DFT results

Q: What does DFT-PBEsol give for HfFe2 in Fd-3m (on the lattice of HfMo2)?
A: The electronic DOS in a window of about ±0.2 eV centered on the Fermi energy is 0.590 states/eV per atom, the DOS spin polarization near E$_F$ is -16.35 % and the largest local magnetic moment (spin contribution) is 2.358 μ_B.

Q: What does PET-OMat-S (machine-learned potential) give for LiNa$_2$AsSe$_4$ in I$\bar{4}$, no. 82?
A: The elastic stiffness constant C$_{11}$ is 39.43 GPa, the elastic stiffness constant C$_{12}$ is 14.63 GPa, the elastic stiffness constant C$_{13}$ is 17.88 GPa, the elastic stiffness constant C$_{33}$ is 20.93 GPa and the elastic stiffness constant C$_{44}$ is 10.39 GPa.

Q: What does DFT-PBEsol give for PtPd2Ni6 in C2/m?
A: The average Pt-site bond length (12 nearest neighbors) is 2.602 angstrom.

Task: estimate the MVS result for K$_2$S$_3$ in Cmc2$_1$, no. 36 (+0.8% uniaxial strain along [100]).
Answer: theoretical E$_g$ (direct) 1.851 eV

Task: estimate the BLYP result for NiCo$_2$W in P4/mmm, no. 123 (+2.4% uniaxial strain along [001], other dimensions held) (remark: doubtful: the average over energy may be far from the value at the Fermi level itself, and can even change the other way).
Answer: electronic DOS in a window of about ±0.2 eV centered on the Fermi energy 0.560 states/eV per atom

Q: What does mBJ give for Sc$_6$AsN$_5$ in P31m, no. 157?
A: The theoretical E$_g$ (direct) is 2.436 eV.

Q: What does rigid-ion Morse (force field) give for Ruddlesden-Popper Sr2TiO4 in I4/mmm (+3% uniaxial strain along [110])?
A: The atomic volume is 14.1 A^3/atom.
Experiment gives unstrained Sr2TiO4 (I4/mmm) a volume of 13.58 Å³/atom (diffraction).

Task: estimate the DFT-PBEsol result for CuPt$_4$CoRu$_2$ in P4/mmm, no. 123 (-1.5% biaxial strain in the (001) plane, other dimensions held).
Answer: electronic DOS in a window of about ±0.2 eV centered on the Fermi energy 1.148 states/eV per atom, DOS spin polarization near E$_F$ -5.46 %, largest local magnetic moment (spin contribution) 1.750 μ_B, magnetocrystalline anisotropy energy density (positive for an easy axis) -1.913 MJ/m³, orbital magnetic moment μ$_L$ of the most magnetic species 0.035 μ_B and total energy per atom referenced to zero strain 12.79 meV atom⁻¹

Q: What does DFT-r2SCAN give for Cu$_4$LuYO$_8$ in I$\bar{4}$, no. 82?
A: The electronic DOS in a window of about ±0.4 eV centered on the Fermi energy is 0.240 states/eV per atom, the DOS spin polarization near E$_F$ is 87.62 % and the largest local magnetic moment (spin contribution) is 0.322 μ_B.

Q: What does MACE-MPA-0 (machine-learned potential) give for In$_2$CuAuNi$_2$ in P3m1, no. 156?
A: The atomic volume is 15.7 A^3/atom.

Task: estimate the DFT-PBEsol result for ScSbS in P4/nmm (+4.5% uniaxial strain along [001]).
Answer: atomic volume 21.8 A^3/atom

Q: What does DFT-PBEsol give for Ti$_5$C$_4$ in I4/m, no. 87?
A: The electronic DOS in a window of about ±0.2 eV centered on the Fermi energy is 0.293 states/eV per atom.

Q: What does GW (G0W0@PBE) give for MoW$_3$Se$_6$Te$_2$ in Pmm2, no. 25?
A: The theoretical E$_g$ (direct) is 1.288 eV.

Q: What does PBEsol+SOC give for full-Heusler Co$_2$CrGe?
A: The electronic DOS in a window of about ±0.2 eV centered on the Fermi energy is 0.614 states/eV per atom, the largest local magnetic moment (spin contribution) is 2.090 μ_B and the largest orbital moment magnitude on any atom is 0.025 μ_B.

Task: estimate the DFT-HSE06 result for LiSn2Cl5 in P1 (remark: doubtful).
Answer: harmonic average of the effective mass of holes over crystal directions 1.042 m₀

Task: estimate the MACE-MPA-0 (machine-learned potential) result for Fe4CuAl5 in P4/mmm.
Answer: lowest zone-center optical phonon frequency (negative if imaginary) 99.03 cm-1

Q: What does DFT-PBEsol give for InAg$_2$SbSe$_4$ in F222, no. 22?
A: The atomic volume is 22.2 A^3/atom.

Task: estimate the rVV10 result for Hf2S3Te in P3m1.
Answer: lowest zone-center optical phonon frequency (negative if imaginary) 21.41 cm-1

Q: What does DFT-r2SCAN give for Ru$_3$WNb$_2$Ti$_2$ in P4/mmm, no. 123?
A: The atomic volume is 15.5 A^3/atom.

Q: What does MACE-MPA-0 (machine-learned potential) give for Nb2AuC in P63/mmc (+1% biaxial strain in the (11-20) plane)?
A: The total energy per atom referenced to zero strain is 2.382 meV atom⁻¹ and the average in-plane stress (σ$_{xx}$ + σ$_{yy}$)/2 (tensile > 0) is 2.494 GPa.

Q: What does PBEsol+DMFT give for Ni$_7$V in Fm$\bar{3}$m, no. 225 (+1% biaxial strain in the (001) plane)?
A: The maximum dynamically screened moment of a d shell in the paramagnetic state is 0.340 μ_B, the highest instantaneous on-site magnetic moment of the d electrons is 1.931 μ_B and the quasiparticle mass enhancement is 1.833.

Q: What does TASK give for PoSe$_2$ in R$\bar{3}$m, no. 166 (+3% uniaxial strain along [1-100])?
A: The theoretical E$_g$ (direct) is 0.911 eV.

Task: estimate the AM05 result for ordered BaSi$_{0.25}$Ge$_{0.75}$ in Cm, no. 8 (+1.6% uniaxial strain along [010]).
Answer: electronic DOS in a window of about ±0.2 eV centered on the Fermi energy 0.337 states/eV per atom

Task: estimate the DFT-PBEsol result for In4GaAsSb4 in Imm2 (-1.6% biaxial strain in the (001) plane).
Answer: atomic volume 31.6 A^3/atom